Calculated properties

Formula	Symmetry	System	Method	Volume [A^3/atom]	experiment
MgGeSi2As4	I-4	-	LDA	22.6	-
Ta2TiVSi4	P2/m	-	PET-OMat-S (machine-learned potential)	16.3	-
AgO	R3m	-	MACE-MPA-0 (machine-learned potential)	16.6	AgO (C2/c): volume 13.33 Å³/atom (diffraction)
In2AlSb3	P-3m1	-	PBE	27.3	-
ordered Si0.5Ge0.5	P3m1	-	PBE	22.1	-
Mo3P	I-42m	biaxially strained by -1.2% in the (001) plane	PBEsol	14.1	unstrained Mo3P (I-42m): volume 14.46 Å³/atom (173 K, diffraction)
ScBN2	P3m1	-	PBEsol	10.0	-
Ga	Cmce	biaxially strained by -4.5% in the (001) plane	BLYP	21.8	unstrained Ga (Cmce): volume 19.59 Å³/atom (diffraction)
Fe4CoNi3	I4/mmm	ε_[001] = -1.5%, uniaxial	MEAM (force field)	11.4	-
ZrTaGe2	R-3m	-	PET-OMat-S (machine-learned potential)	19.3	-
Hf3SnO8	Pmm2	ε_[100] = -1%, uniaxial	PBE	11.4	-
Na6SiTe	Pmmm	-	PBEsol	37.2	-
SrAgOF	P4/nmm	8 GPa	PBE	14.6	-
B4N3As	Pmm2	-	PBE+D3(BJ)	10.9	-
CuNbO3	R-3	-	r²SCAN	11.4	CuNbO3 (C2/m): volume 13.54 Å³/atom (diffraction)
ordered GeZr0.5Ti0.5O3	P4mm	-	SevenNet-0 (machine-learned potential)	13.5	-
ScCu2AlO4	P2/m	-	MACE-MPA-0 (machine-learned potential)	11.7	-
Re3Co5	Pmm2	-	MACE-MPA-0 (machine-learned potential)	12.5	-
CoPd2NiGe4	Pm	ε_[001] = +0.75%, uniaxial	LDA	14.0	-
CoNiAl2	P3m1	-	MACE-MPA-0 (machine-learned potential)	12.9	-
Ga2NAs	Cm	-	PBEsol	16.4	-
RbEuBr3	Cmcm	-	PBE+U	38.5	-
Sn3PtS8	R-3m	-	vdW-DF	25.2	-
PbGe2SiO8	C2	ε_[100] = +0.5%, uniaxial	SevenNet-l3i5 (machine-learned potential)	16.5	-
ordered TaSi0.5Ge0.5	Pmmm	1.5 GPa	PBE	16.3	-
BaAl4	I4/mmm	-	SevenNet-l3i5 (machine-learned potential)	23.8	-
Mn2S3	R-3c	-	PET-OMat-S (machine-learned potential)	15.3	-
ordered Sn0.5Ge0.5O	P4/nmm	biaxially strained by +3% in the (001) plane	rev-vdW-DF2	16.7	-
ordered Hg0.25Zn0.75Te	Amm2	-	PBEsol	29.5	-
Cr5P4I4	P3m1	+1% biaxial strain in the (0001) plane	SevenNet-l3i5 (machine-learned potential)	24.4	-
LaLuTa2O8	P2	-	MACE-MPA-0 (machine-learned potential)	13.3	-
La2IrAuSi2	Imm2	ε_[100] = +1.5%, uniaxial	PBEsol	22.0	-